Simulation summary

Compound & Symmetry & Case & measured & Theory & Remark & Volume [Å³/atom] \\
\hline
Li$_{3}$LaBi$_{2}$ & P-3m1 & - & volume 24.06 Å³/atom (200 K, diffraction) & SevenNet-l3i5 (machine-learned potential) & - & 24.7 \\
CdHgZn2S4 & R3m & -1.5% uniaxial strain along [11-20] & - & r²SCAN+D3(BJ) & - & 22.0 \\
B$_{3}$N$_{2}$P & Imm2 & - & - & AM05 & - & 7.6 \\
MgPt3Ag2 & P-3m1 & - & - & WC & - & 15.9 \\
chromium disilicide (CrSi$_{2}$) & Fddd & (001) in-plane biaxial strain of +3% & unstrained CrSi2 (P6422): volume 12.02 Å³/atom (diffraction) & DFT (PBEsol) & - & 12.0 \\
RhPt$_{4}$Al$_{5}$ & P4/mmm & - & - & PET-OMat-S (machine-learned potential) & - & 14.5 \\
Ta2IrCo3 & R-3m & - & - & r²SCAN+rVV10 & doubtful: the cells may be in different spin or electronic states, so their differences needn't come from the stated change & 13.5 \\
copper(I) gallium oxide (CuGaO$_{2}$) & I-42d & - & CuGaO2 (R-3m): volume 11.32 Å³/atom (diffraction) & r2SCAN meta-GGA & - & 11.7 \\